Simulation summary

Ca<sub>4</sub>Y<sub>2</sub>Mn<sub>3</sub>Al<sub>9</sub> (P-3m1, no. 164) by DFT (r2SCAN) => lead of the lowest order, collinear or not, over parallel spins 136 meV per magnetic atom
Ni<sub>2</sub>NbSn (110) (Fm-3m, no. 225), no spin by DFT (r2SCAN) => surface energy 1.4 J/m2
Mo<sub>3</sub>Al<sub>4</sub>B<sub>2</sub> (P-1, no. 2) by DFT (r2SCAN) => density 6.04 g/cm³, energy above competing phases 91 meV/atom, cohesive energy 5.20 eV/atom, states at Fermi level 0.28 per eV per atom
Sc<sub>10</sub>Ti<sub>13</sub>N<sub>27</sub> (C2/m, no. 12), double counting: fixed, bands: r2scan, kelvin: 600 by r2SCAN+DMFT at 600 K with a fixed double counting, paramagnetic => paramagnet's gap by DMFT 0.0 eV, mass enhancement by DMFT 1.09, electronic heat capacity coefficient γ by DMFT, per formula unit 12.0 mJ/(mol K²), paramagnet's largest lasting local moment along one axis by DMFT 0.09 μB, largest instantaneous local moment along one axis by DMFT 1.34 μB
chromium(III) vanadate (Cc, no. 9) by r2SCANh => calculated band gap 1.8 eV [expt.: CrVO4 (phase II): band gap = 2.6 eV]
LaCoHf<sub>2</sub>N<sub>4</sub> (Pmma, no. 51) by DFT (r2SCAN) => volume 12 Å³/atom
BiCu<sub>3</sub>O<sub>4</sub> (P2/m, no. 10) by r2SCAN+rVV10 => calculated least direct gap 0.38 eV
Hf<sub>2</sub>Sn<sub>4</sub>Nb<sub>2</sub>O<sub>13</sub> (P2<sub>1</sub>, no. 4) by hybrid DFT (HSE06) => calculated least direct gap 2.31 eV
MgZnGa<sub>2</sub>O<sub>5</sub> (P2/m, no. 10), no spin by r2SCAN+U => density 5.66 g/cm³
PdGa<sub>2</sub>O<sub>3</sub> (P2<sub>1</sub>, no. 4) by DFT (r2SCAN) (remark: the magnetic order is undecided) => magnetic moment 0.1 μB/atom
dibismuth tritelluride (R-3m, no. 166) by DFT (PBEsol) => volume 34 Å³/atom [expt.: volume = 33.95 Å³/atom (diffraction)]
TiSn3Sb5 (P-43n) by r2SCAN+rVV10 => magnetic moment 0.0 μB/atom
GaSnO<sub>2</sub> (Pna2<sub>1</sub>, no. 33) by r2SCAN+rVV10 => formation energy -1.5 eV/atom
BaZnTi2N4 (barium zinc titanium nitride) (P4/nmm, tetragonal) by DFT (r2SCAN) => calculated band gap 0.7 eV
Ca<sub>2</sub>SnN<sub>2</sub> (Cmce, no. 64) by G0W0 from HSE06 with spin-orbit coupling => inversion energy by G0W0 (negative if inverted) 0.24 eV, margin of the class by G0W0 0.24 eV, lasting inversion energy by G0W0 0.24 eV
RuAl2Si (I-4) by DFT (r2SCAN) => magnetic moment 0.0 μB/atom
Cu<sub>2</sub>Ru<sub>2</sub>O<sub>5</sub> (P1, no. 1) by DFT (r2SCAN) => volume 11 Å³/atom
GeW<sub>2</sub>O<sub>7</sub> (C2, no. 5) by r2SCAN+U+rVV10 => volume 11 Å³/atom
Ru<sub>3</sub>Ir (P6<sub>3</sub>/mmc, no. 194) by DFT (r2SCAN) => bulk modulus 349 GPa
BaLaTiS<sub>4</sub> (P4/nmm, no. 129) by hybrid DFT (HSE06) => magnetic moment 0.0 μB/atom
Ti4Mn2InAl (P-4m2), (111) surface by DFT (r2SCAN) => surface energy 2.0 J/m2
Co<sub>3</sub>CuAl<sub>4</sub> (110) (Im-3m, no. 229) by DFT (r2SCAN) => surface energy 1.9 J/m2
La<sub>3</sub>TiO<sub>6</sub> (P-1, no. 2) by r2SCAN+U (remark: the magnetic order is undecided) => largest atomic moment 0.72 μB, magnetisation 0.07 T, lead of parallel spins over the best other order 0.0 meV per magnetic atom
HgMnS<sub>2</sub> (Pna2<sub>1</sub>, no. 33) by DFT (r2SCAN) => shear modulus 16 GPa, Young's modulus 45 GPa
V<sub>3</sub>Tc<sub>2</sub>O<sub>10</sub> (P4<sub>2</sub>/mnm, no. 136) by r2SCAN+U => energy above competing phases 2 meV/atom
Na6MgSi8 (Pa-3) by DFT (r2SCAN) => magnetic moment 0.0 μB/atom
Pd<sub>2</sub>O(SO<sub>4</sub>) (Cmce, no. 64) by r2SCAN+rVV10 => volume 14 Å³/atom
spinel MgSc2Se4 (Fd-3m) by r2SCAN+rVV10 => bulk modulus 65 GPa
AgZn2InSe4 (Pc) by r2SCAN+rVV10 => calculated band gap 1.0 eV
NiTi6N7 (I4/mmm), (110) surface by DFT (r2SCAN) => surface energy 1.4 J/m2
NiPd13Cu18 (Fm-3m) by DFT (r2SCAN) => density 10.39 g/cm³, energy above competing phases 22 meV/atom, cohesive energy 4.10 eV/atom, states at Fermi level 0.34 per eV per atom
Ni<sub>2</sub>MoS<sub>5</sub> (P3m1, no. 156) by r2SCAN+rVV10 => magnetic moment 0.0 μB/atom